First-principles data

MoCr₂Sn₆ (space group C222) by DFT (PBE) -> volumetric mass density 8.147 g/cc, average nearest-neighbor distance 2.917 Å, lattice constant a 5.352 Å, lattice parameter b 9.193 Å, unit cell dimension c 7.558 Å, ⟨d_NN⟩ (Sn site, 10-fold coordination) 3.029 Å
GeTiO₄ (space group P-42₁m), +1.6% equibiaxial strain in (001), other strain components zero by DFT (PBE) -> average electron effective mass 1.50 m_0
InGa₃AlP₅ (space group R3m), +1.5% equibiaxial strain in (0001) by r2SCAN meta-GGA -> hole eff. mass (directional harmonic avg.) 0.287 m_0, strain energy 5.423 meV per atom, mean in-plane stress (negative in compression) 2.646 GPa
SbNbCl4I4 (space group Pmmm) by vdW-DF-cx -> density of states within about 0.2 eV of the Fermi energy 0.304 states/eV per atom
fcc Pd by vdW-DF-cx -> volume per atom 14.7 Å^3/atom [expt.: volume 14.71 Å³/atom (diffraction)]
Cd₄SeTe₃ (space group R3m), +1% equibiaxial strain in (10-10) by bond-order (force field) -> strain energy 1.331 meV per atom, mean in-plane stress (negative in compression) 0.659 GPa
LuAlP₂ (space group P3m1) by DFT (PBEsol) (remark: without LO-TO splitting) -> highest-frequency Γ mode without LO–TO splitting 400 1/cm
TiSi₃C₄ (space group P3m1) by GW (G0W0@PBE) -> theoretical lowest direct bandgap 1.740 eV
delafossite CuInO2 (space group R-3m), +1.5% biaxial strain in the (0001) plane by DFT (PBE) -> volume per atom 14.5 Å^3/atom [expt.: unstrained CuInO2 (R-3m): volume 13.60 Å³/atom (diffraction)]
HgZn3S3Te (space group Cm), +1.5% uniaxial strain along [001], other dimensions held by HSE06+D3(BJ)-ATM -> theoretical band-gap energy 0.85 eV
Al4P3Sb (space group Amm2) by MACE-MPA-0 (machine-learned potential) -> E_f -0.46 eV per atom
LiPb (space group Fd-3m), lattice fixed to that of LiIn by RPBE -> density of states within about 0.2 eV of the Fermi energy 0.342 states/eV per atom, Fermi velocity averaged over the Fermi surface 7.406 10⁵ m/s
Zn₂Sn₂Se₃Te₃ (space group Cm) by PET-OMat-S (machine-learned potential) (remark: doubtful: it includes the strain energy of another functional's geometry) -> E_f -0.22 eV per atom
Cu2InGaO4 (space group C2/m), at 2.5 GPa by AM05 -> theoretical lowest direct bandgap 0.840 eV
NbWS₄, two-dimensional structure, biaxial in-plane strain ε = +2% by PET-MAD-S 1.6 (machine-learned potential) -> strain energy 10.87 meV per atom, avg. in-plane σ_2D (tension > 0) 2.717 N/m
SrBiFeMnO₆ (space group R3), -1.5% [0001] uniaxial strain by DFT (PBE) -> lattice constant a 5.579 Å, unit cell dimension c 13.31 Å, volumetric mass density 6.988 g/cc, average nearest-neighbor distance 2.047 Å, d_min(Mn–first shell) 1.917 Å, distance from Mn to its farthest first-shell neighbor 1.970 Å